Simulation summary

When V2O5 (I4/mmm) is calculated with PBEsol, the volume is 15 Å3/atom. As measured, V2O5 (Pmmn) has a volume of 12.65 Å³/atom (diffraction).
When HgCd2Zn2S5 (R3m) ((0001) plane strained biaxially by +3%) is calculated with CHGNet 0.3.0 (machine-learned potential), the volume is 24 Å3/atom.
When In2PAs (P-4m2) is calculated with r2SCAN+D3(BJ), the volume is 27 Å3/atom.
We ran MACE-MPA-0 (machine-learned potential) on Nb4MnS8 (P63/mmc) (remark: not the ground state) and found that its volume is 18 Å3/atom. Experimentally, it has a volume of 18.39 Å³/atom (diffraction).
When cubic potassium niobate is calculated with LDA, the volume is 12 Å3/atom. Experimentally, KNbO3 (P4mm) has a volume of 12.98 Å³/atom (diffraction).
We ran PET-OMat-S (machine-learned potential) on InAlO3 (P63/mmc) (at 4.5 GPa) and found that its volume is 11 Å3/atom.
When ZrTaC2 (R-3m) ([0001] axis strained uniaxially by +1.2%) is calculated with rev-vdW-DF2, the volume is 12 Å3/atom.
When ZrCo6Ge6 (P6/mmm) is calculated with MACE-MPA-0 (machine-learned potential), the volume is 13 Å3/atom. Experiment gives it a volume of 13.32 Å³/atom (diffraction).
When Cd2SSe (P-4m2) ([100] axis strained uniaxially by +2%) is calculated with PET-OMat-S (machine-learned potential), the volume is 28 Å3/atom.
When La2YScO6 (Amm2) is calculated with PBEsol, the volume is 15 Å3/atom.
We ran PET-MAD-S 1.6 (machine-learned potential) on Cu2AlGaS4 (I-4) and found that its volume is 19 Å3/atom.
When BaH2 (P-62m) is calculated with PBE, the volume is 18 Å3/atom. When BaH2 (Pnma) is measured, the volume is 18.54 Å³/atom (diffraction).
We ran r2SCAN on Ge2SSe (R-3m) and found that its volume is 21 Å3/atom.
When GeSiC2 (P-6m2) ([0001] axis strained uniaxially by -0.5%) is calculated with PBEsol+D3(BJ)-ATM, the volume is 14 Å3/atom.
We ran SevenNet-0 (machine-learned potential) on barium orthostannate (Pnma) and found that its volume is 20 Å3/atom. Experiment gives Ba2SnO4 (I4/mmm) a volume of 16.17 Å³/atom (diffraction).
When germanium nitride (P31c) is calculated with PBE, the volume is 13 Å3/atom.